* rhombohedral CuGaNiSr in R3m, No. 160: BEEF-vdW lowest optical phonon at the zone centre (negative if imaginary) 71.36 cm⁻¹
* monoclinic Ni5V in C2/m, No. 12, ε_[001] = +1.5%, uniaxial: PET-OMat-S (machine-learned potential) energy relative to the unstrained cell 1.720 meV/atom, uniaxial stress, positive in tension 3.284 GPa
* cubic AgCu2Ru in F-43m, No. 216: LDA density of states within about 0.2 eV of the Fermi level 1.255 states/eV per atom, mean Fermi velocity 1.296 10⁵ m/s, spin polarisation near the Fermi level -68.28 %, largest spin moment on one atom 0.832 μB
* trigonal CdCrF6In in P312, No. 149: LDA+U lowest optical phonon at the zone centre (negative if imaginary) 49.48 cm⁻¹
* LiScC in F-43m, -2% uniaxial strain along [111]: LDA energy relative to the unstrained cell 2.044 meV/atom, uniaxial stress, positive in tension -2.683 GPa
* rhombohedral AlAs4B3 in R3m, No. 160, same cell size and shape as AlB3P4: PBEsol (remark: without LO-TO splitting) top optical phonon 782 cm⁻¹
* hexagonal AsNiPd in P-62m, No. 189: HSE06 lowest optical phonon at the zone centre (negative if imaginary) 95.46 cm⁻¹
* orthorhombic CsPbBr3 in Pnma, -0.8% uniaxial strain along [001]: PBEsol volume 36.6 Å³ per atom [measured: unstrained CsPbBr3 (Pnma): volume = 39.66 Å³/atom (293 K, diffraction)]
* orthorhombic CdScZr4 in Cmmm, No. 65: r2SCAN (remark: doubtful: it relaxed to a cell whose proportions differ from the given one's by over 8%) bulk modulus 78 GPa
* tetragonal Cr3Sb8W in P422, No. 89: HSE06 net moment 0.87 μB per atom
* monoclinic ordered AlP0.4As0.6 in Cm, No. 8: r2SCAN hole mass (harmonic mean over directions) 0.337 m_e
* tetragonal SeTa2 in P4/nmm, No. 129, (001)-plane biaxial strain: +3%, cell clamped out of plane: LDA density of states within about 0.2 eV of the Fermi level 0.505 states/eV per atom, energy relative to the unstrained cell 36.28 meV/atom, mean in-plane stress, positive in tension 10.71 GPa
* tetragonal Bi4Mg2PbSi in I-4, No. 82: PET-OMat-S (machine-learned potential) shear modulus (Hill average) 9.83 GPa, Young's modulus (Hill average) 26.61 GPa, elastic constant C11 38.14 GPa, elastic constant C12 26.78 GPa, elastic constant C13 25.83 GPa, elastic constant C33 40.02 GPa
* tetragonal InNSc2Y in P4/mmm, No. 123, ε_[110] = +1.5%, uniaxial: HSE12 computed band gap 0.00 eV
* SrCaAu2P2 in Imm2: PBEsol lattice constant a 4.260 Å, lattice constant b 16.30 Å, lattice constant c 7.395 Å, density 7.550 g/cm³, mean distance to the nearest neighbour 2.688 Å
* TiNi5 in Cmmm: r2SCAN longest distance from Ni to its first shell of neighbours 2.532 Å
* tetragonal BCoNY in P4/nmm, No. 129: HSE06 lowest optical phonon at the zone centre (negative if imaginary) 142.8 cm⁻¹
* monoclinic NaPSe3 in C2/m, No. 12: HLE17 computed smallest direct gap 1.713 eV
* trigonal In3Ni2 in P-3m1, No. 164, ε_[11-20] = -1.6%, uniaxial: PBEsol (remark: without LO-TO splitting) top optical phonon 210 cm⁻¹
* triclinic F6MnSn in P-1, No. 2: r2SCAN (remark: not the ground state) lowest optical phonon at the zone centre (negative if imaginary) 102.6 cm⁻¹
* Li5Cl4F in R-3m: vdW-DF2 mean electron mass 0.92 electron masses
* monoclinic ordered Si0.5Ge0.5O2 in Cc, No. 9: r2SCAN0 computed smallest direct gap 7.846 eV
* rhombohedral ordered K0.5Na0.5Se3At in R3, No. 146: PBEsol lowest optical phonon at the zone centre (negative if imaginary) 11.72 cm⁻¹
* chalcopyrite ZnSiP2 in I-42d, -3% uniaxial strain along [110]: PBEsol energy relative to the unstrained cell 7.841 meV/atom, uniaxial stress, positive in tension -4.528 GPa
* InRh2NiC in P4/mmm: HSE06 computed band gap 0.00 eV
* LaAlSe2 in Pm: BEEF-vdW volume 25.4 Å³ per atom
* AgBa2Br5 in C2/c: optB88-vdW (remark: doubtful: it includes the strain energy of another functional's geometry) energy of formation -2.11 eV per atom
* EuGe2-type BaSi2, ε_[0001] = -1.2%, uniaxial: WC density of states within about 0.2 eV of the Fermi level 0.387 states/eV per atom, mean Fermi velocity 5.819 10⁵ m/s, energy relative to the unstrained cell 0.603 meV/atom, uniaxial stress, positive in tension -0.727 GPa
* rhombohedral NZnZr2 in R-3m, No. 166: r2SCAN resistivity at 300 K 38.5 μΩ cm
* Ni3Sn in P63/mmc, +1.6% biaxial strain in the (0001) plane, other dimensions held: HSE06 lowest optical phonon at the zone centre (negative if imaginary) 93.70 cm⁻¹
* tetragonal B2Ta in I4_1/amd, No. 141: LAK energy of formation -0.62 eV per atom [measured: B2Ta (hexagonal, P6/mmm): formation enthalpy = -209.2 kJ/mol (298 K)]
* orthorhombic ordered Sn0.125Si0.875 in Amm2, No. 38, ε_[001] = +0.75%, uniaxial: PBEsol volume 21.7 Å³ per atom